Calculated properties

According to r²SCAN, Rb$_3$AsO$_4$ (Pnma, orthorhombic) has an average volume per atom of 20.4 Å³/atom.
At the r²SCAN level, NaGaO2 (R-3m) shows an average volume per atom of 10.2 Å³/atom. Measurements on NaGaO2 (Pna21) find a volume of 13.12 Å³/atom (diffraction).
At the r²SCAN level, PrCoSb3 (Pbcm) shows an average volume per atom of 24.1 Å³/atom.
According to r²SCAN, Ca$_2$Ni$_3$AlSi$_4$ (P$\bar{4}$m2, tetragonal) has an average volume per atom of 15.6 Å³/atom.
According to r²SCAN, Ba$_3$LuB$_9$O$_{18}$ (P6$_3$/m, hexagonal) has an average volume per atom of 12.1 Å³/atom.
According to r²SCAN, Ca$_3$Pd$_4$In$_7$ (C2/m, monoclinic) has an average volume per atom of 22.5 Å³/atom.
At the r²SCAN level, CdRhNpO6 (P-31c) shows an average volume per atom of 13.1 Å³/atom.
At the r²SCAN+rVV10 level, CsLiTeBr$_6$ (P312, trigonal) shows an average volume per atom of 37.9 Å³/atom.
According to r²SCAN, BaAg$_4$Zn$_2$ (I4/mmm, tetragonal) has an average volume per atom of 20.3 Å³/atom.
At the r²SCAN+U level, CePuO$_5$ (C2/c, monoclinic) shows an average volume per atom of 16.0 Å³/atom.
At the r²SCAN level, TbB6 (Pm-3m) shows an average volume per atom of 9.8 Å³/atom.
At the r²SCAN level, ZrTi2Ta (P4/mmm) shows an average volume per atom of 19.3 Å³/atom.
At the r²SCAN+rVV10 level, Cs$_{10}$Te$_4$Se (I4/m, tetragonal) shows an average volume per atom of 55.9 Å³/atom.
According to r²SCAN+rVV10, Rb$_3$Ba$_2$NpTe$_6$ (C2/m, monoclinic) has an average volume per atom of 42.5 Å³/atom.
At the r²SCAN level, Sc$_4$Ir$_5$Ga (P4/mmm, tetragonal) shows an average volume per atom of 16.0 Å³/atom.
According to r²SCAN, LiPuO$_4$ (P2$_1$/c, monoclinic) has an average volume per atom of 12.9 Å³/atom.
According to r²SCAN, CaPtIn$_4$ (Cmcm, orthorhombic) has an average volume per atom of 23.6 Å³/atom.
According to r²SCAN+U, K$_3$FeAs$_2$O$_6$ (P$\bar{3}$m1, trigonal) has an average volume per atom of 15.6 Å³/atom.
At the r²SCAN+rVV10 level, C$_{12}$H$_{24}$CdCl$_6$N$_4$O$_2$ (P$\bar{1}$, triclinic) shows an average volume per atom of 10.4 Å³/atom.
According to r²SCAN, MnRhCu14 (Amm2) has an average volume per atom of 11.8 Å³/atom.
At the r²SCAN level, LaScW$_2$C$_3$ (Cm, monoclinic) shows an average volume per atom of 15.0 Å³/atom.
According to r²SCAN+U, BaSr$_2$Y$_2$Cu$_2$PtO$_{10}$ (Cm, monoclinic) has an average volume per atom of 13.8 Å³/atom.
According to r²SCAN+rVV10, CsRb$_3$K$_4$I$_8$ (R$\bar{3}$m, rhombohedral) has an average volume per atom of 46.7 Å³/atom.
At the r²SCAN level, Mg8Pt4B (Fd-3m) shows an average volume per atom of 17.6 Å³/atom.
According to r²SCAN, Ti$_4$CuAu$_3$ (P4mm, tetragonal) has an average volume per atom of 16.2 Å³/atom.
At the r²SCAN level, TaAg2Au8 (Immm) shows an average volume per atom of 18.4 Å³/atom.
According to r²SCAN+rVV10, Ba$_3$Zn (Cmcm, orthorhombic) has an average volume per atom of 48.1 Å³/atom.
At the r²SCAN level, HfNi5P2 (Immm) shows an average volume per atom of 12.0 Å³/atom.
According to r²SCAN, Ba2GdRuO6 (Fm-3m) has an average volume per atom of 14.9 Å³/atom.
At the r²SCAN level, Ho5Ir2O12 (C2/m) shows an average volume per atom of 13.0 Å³/atom.
According to r²SCAN, Eu$_2$AgGa$_7$ (P$\bar{4}$m2, tetragonal) has an average volume per atom of 20.2 Å³/atom.
According to r²SCAN+U, Ra2UHfO6 (Fm-3m) has an average volume per atom of 16.5 Å³/atom.